First-principles data

Formula, Symmetry, System, Theory, Volume per atom [Å3/atom], expt.
NdMg, P4/mmm, +1% biaxial strain in the (001) plane, r²SCAN, 30.7, unstrained NdMg (Pm-3m): volume = 29.23 Å³/atom (diffraction)
FeRbBr4, P4/mmm, -, SevenNet-l3i5 (machine-learned potential), 33.9, -